DFT results

rhombohedral C (No. 166); r2SCAN+rVV10; volume 8.9 Å^3/atom [experimental value: C (Fd-3m): volume = 5.67 Å³/atom (303 K, diffraction)]
orthorhombic ordered Hf$_{1.5}$Ti$_{0.5}$Pt$_3$ (No. 38), ε$_{biax}$ = -1% in the (001) plane; r2SCAN meta-GGA; volume 16.9 Å^3/atom
tetragonal hafnium iridium iron boride (HfIrFeB$_2$) (No. 119); r2SCAN meta-GGA; crystallographic density D$_x$ 13.23 g/cm3; average nearest-neighbor distance ⟨d$_{NN}$⟩ 2.182 Å; lattice parameter along the a axis 3.605 Å; c 8.653 Å; mean bond length between the Hf site and its 16 nearest neighbours 2.770 Å
monoclinic barium calcium aluminum oxide (BaCaAl$_4$O$_8$) (No. 6), -2.25% biaxial strain parallel to (100), zero out-of-plane strain; DFT (PBEsol); median optical transition energy 11.41 eV; ΔE vs. the undeformed cell 13.08 meV/atom; average in-plane stress (σ$_{xx}$ + σ$_{yy}$)/2 (tensile > 0) -8.395 GPa
willemite-type Zn$_2$GeO$_4$, uniaxial strain ε = -2% along [0001]; DFT (PBEsol); volume 13.2 Å^3/atom [experimental value: unstrained Zn2GeO4 (R-3): volume = 13.41 Å³/atom (diffraction)]
C4H12Br4FeP (F-43m), +1% biaxial strain in the (001) plane; r2SCAN+rVV10; magnetic moment per atom 0.23 μB/atom
monoclinic VZnCd$_2$Sn$_3$ intermetallic (No. 12); r2SCAN meta-GGA (remark: not the ground state; doubtful); volume 23.0 Å^3/atom
monoclinic MgSiO$_3$ (No. 14), ε$_{biax}$ = +1% in the (100) plane; r2SCAN+D3(BJ); volume 10.4 Å^3/atom [experimental value: unstrained MgSiO3 (Pbca): volume = 10.39 Å³/atom (diffraction)]
monoclinic TaIr$_5$ intermetallic (No. 12); DFT-LDA; DOS near E$_F$ (about ±0.2 eV) 0.842 states/eV per atom
rhombohedral MnFe$_3$Pb$_4$ intermetallic (No. 146); DFT (PBEsol); DOS near E$_F$ (about ±0.2 eV) 0.866 states/eV per atom; DOS spin polarization near E$_F$ -52.46 %; max. atomic spin moment m$_s$ 3.348 μB
tetragonal Rh$_5$Au intermetallic (No. 123); DFT (PBEsol); crystallographic density D$_x$ 13.99 g/cm3; average nearest-neighbor distance ⟨d$_{NN}$⟩ 2.654 Å; lattice parameter along the a axis 2.704 Å; c 11.56 Å; mean bond length between the Au site and its 12 nearest neighbours 2.787 Å
triclinic C$_{10}$H$_8$Br$_2$F$_2$N$_2$Pd (No. 2); HISS+SOC (remark: doubtful); hole conductivity effective mass (directional harmonic mean) 1.690 m_0